First-principles data

Within PBE0@PBE, zincblende Si$_{0.5}$Ge$_{0.5}$ (ε$_{biax}$ = -1.5% in the (001) plane) is found to have a calculated VBM–CBM gap of 1.51 eV. Experiment gives Si0.5Ge0.5 (alloy, amorphous) an optical gap of 1.45 eV (film, hydrogenated a-Si,Ge:H, about 50 at.% Ge, glow discharge, Tauc plot). Within MACE-MPA-0 (machine-learned potential), Hf$_{6}$AlSiC$_{4}$ [P$\bar{6}$m2] (remark: without LO-TO splitting) is found to have a maximum zone-center phonon frequency (no LO-TO splitting) of 589 cm^-1. Ga$_{2}$AlInO$_{6}$ [R3] (at 2 gigapascals) was studied in PBEsol, where its a-axis length equals 5.055 angstrom, its unit-cell parameter c equals 13.53 angstrom, its volumetric mass density equals 6.276 g/cc, its mean NN distance equals 1.926 angstrom, its minimum first-shell distance around In equals 2.075 angstrom and its longest In–X distance (X = first-shell neighbor) equals 2.277 angstrom. Within PBE, ordered Hf$_{0.5}$Ti$_{0.5}$Si [Cmmm] is found to have an enthalpy of formation of -0.46 eV/atom. ordered MoS$_{1.5}$Se$_{0.5}$ [Imm2] (ε$_{biax}$ = +3% in the (001) plane, all other strains zero) was studied in PBE+D3(BJ), where its strain energy E$_{s}$ equals 12.84 meV per atom and its average of the two in-plane principal stresses (tension taken as positive) equals 3.740 GPa. Na$_{2}$ReCl$_{6}$ [Fm$\bar{3}$m] was studied in r2SCAN, where its magnetization M equals 0.33 Bohr magnetons per atom. Within PBE, ordered Ga$_{0.5}$Al$_{0.5}$Bi [P$\bar{4}$m2] (applied [100]–[001] shear of +3%) (remark: without LO-TO splitting) is found to have a maximum zone-center phonon frequency (no LO-TO splitting) of 272 cm^-1. Within LDA, Sc$_{2}$YInO$_{6}$ [R3] is found to have an electron band mass of 0.52 m_0. Within PBEsol, NiHfF$_{6}$ [Fm$\bar{3}$m] is found to have a largest local spin magnetic moment μ$_{spin}$ of 1.746 μ_B. MgSnN$_{2}$ (magnesium tin nitride) [R3m] (under uniaxial strain of +1% in the [0001] direction) was studied in SevenNet-0+D3(BJ) (machine-learned potential) (remark: without LO-TO splitting), where its maximum zone-center phonon frequency (no LO-TO splitting) equals 641 cm^-1. Within SevenNet-l3i5 (machine-learned potential), BaSrTi$_{2}$O$_{6}$ (BST 50/50) [Fm$\bar{3}$m] (at 7.5 gigapascals) is found to have a V/N of 12.2 Å3/atom. Within GFN1-xTB (tight binding), TiMoS$_{3}$Se [P3m1] (remark: doubtful: it relaxed to a cell whose proportions differ from the given one's by over 8%) is found to have a V/N of 18.1 Å3/atom. Hf$_{3}$W$_{3}$Ga$_{2}$ [R32] (ε$_{biax}$ = +1.5% in the (0001) plane) was studied in PBE, where its a-axis length equals 7.537 angstrom, its unit-cell parameter c equals 8.828 angstrom, its volumetric mass density equals 14.07 g/cc, its mean NN distance equals 2.694 angstrom, its minimum first-shell distance around Ga equals 2.883 angstrom and its longest Ga–X distance (X = first-shell neighbor) equals 3.028 angstrom. Within MACE-MPA-0 (machine-learned potential), ordered PbGe$_{2.5}$Si$_{2.5}$ [P3m1] is found to have a V/N of 24.9 Å3/atom. LaS (lanthanum monosulphide) [Fm$\bar{3}$m] (at the lattice parameters of YS) was studied in PBE, where its mean NN distance equals 2.764 angstrom and its mean bond length between the La site and its 6 nearest neighbours equals 2.764 angstrom. Within HSE06@PBE, demicheleite-(Br) (bismuth sulfide bromide) [Pnma] (ε$_{biax}$ = -3% in the (100) plane) is found to have a calculated VBM–CBM gap of 2.48 eV. Experimentally, unstrained BiSBr (Pnma) has a band gap of 1.95 eV (experimental value quoted from Springer Materials). In$_{4}$TeSe$_{2}$S [P3m1] was studied in r2SCAN+D3(BJ) (remark: doubtful: it includes the strain energy of another functional's geometry), where its enthalpy of formation equals -0.61 eV/atom. Within HSE06, CuPt-ordered Ga$_{0.5}$Al$_{0.5}$As is found to have a calculated direct gap E$_{g}$,dir of 1.528 eV. Within PBE, Al$_{3}$Ga$_{2}$P$_{4}$As [R3m] is found to have a direction-averaged hole mass m$_{h}$ (harmonic mean) of 0.246 m_0. Within SCAN, PtNiSi$_{2}$ [Pmc2$_{1}$] (under uniaxial strain of +3.6% in the [010] direction) is found to have an electronic density of states near the Fermi level (within about 0.2 eV) of 0.279 states/eV per atom. Within PET-OMat-S (machine-learned potential), Fe$_{3}$Co$_{3}$Si$_{2}$ [R3m] (ε$_{biax}$ = -4.5% in the (0001) plane) is found to have a V/N of 10.5 Å3/atom. Within PBEsol, NbSi$_{3}$C$_{2}$Ge$_{2}$ [P3m1] (at 15 gigapascals) is found to have an a-axis length of 2.975 angstrom, a unit-cell parameter c of 13.52 angstrom, a volumetric mass density of 5.550 g/cc, a mean NN distance of 2.055 angstrom and a mean bond length between the Nb site and its 10 nearest neighbours of 2.822 angstrom. HfTiNi$_{2}$Si$_{4}$ [Pm] (under uniaxial strain of -2% in the [100] direction) was studied in PBE, where its strain energy E$_{s}$ equals 3.455 meV per atom and its applied uniaxial stress (σ > 0 for tension) equals -3.451 GPa. PbZnSSe [P3m1] was studied in HSE06@PBE, where its calculated direct gap E$_{g}$,dir equals 2.070 eV. Ti$_{3}$W$_{4}$ [Fmmm] was studied in EAM (force field), where its bulk modulus equals 188 GPa. Within LDA, BiSbTe$_{3}$ [R3m] is found to have a V/N of 32.3 Å3/atom. cubic perovskite rubidium cadmium trichloride was studied in r2SCAN+rVV10, where its Voigt–Reuss–Hill shear modulus equals 16.78 GPa, its Hill-averaged Young's modulus equals 43.95 GPa, its C$_{11}$ equals 71.91 GPa, its C$_{12}$ equals 21.80 GPa and its C$_{44}$ equals 12.76 GPa. Ni$_{2}$PI [Cm] was studied in PBE, where its a-axis length equals 6.522 angstrom, its cell length b equals 3.714 angstrom, its unit-cell parameter c equals 6.113 angstrom, its volumetric mass density equals 6.250 g/cc, its mean NN distance equals 2.316 angstrom and its lattice parameter β (conventional cell) equals 99.02 °. CdNi$_{3}$O$_{4}$ [C2/m] (applied [100]–[001] shear of +0.75%) was studied in PBEsol, where its magnetization M equals 0.00 Bohr magnetons per atom. Within r2SCAN, ordered PtGe$_{0.25}$Si$_{0.75}$ [Pmc2$_{1}$] (under uniaxial strain of +2% in the [010] direction) is found to have an a-axis length of 3.594 angstrom, a cell length b of 12.28 angstrom, a unit-cell parameter c of 5.638 angstrom, a volumetric mass density of 12.51 g/cc, a mean NN distance of 2.433 angstrom and a minimum first-shell distance around Ge of 2.492 angstrom. Within PBEsol, ordered GaAs$_{0.8}$Sb$_{0.2}$ [Cm] (under uniaxial strain of +3% in the [010] direction) is found to have an a-axis length of 13.44 angstrom, a cell length b of 4.195 angstrom, a unit-cell parameter c of 9.907 angstrom, a volumetric mass density of 5.301 g/cc, a mean NN distance of 2.470 angstrom and a minimum first-shell distance around Sb of 2.609 angstrom. MnZrO$_{3}$ [R$\bar{3}$] (at the lattice parameters of MnTiO$_{3}$) was studied in rev-vdW-DF2+U, where its direction-averaged hole mass m$_{h}$ (harmonic mean) equals 2.357 m_0 and its largest local spin magnetic moment μ$_{spin}$ equals 4.565 μ_B.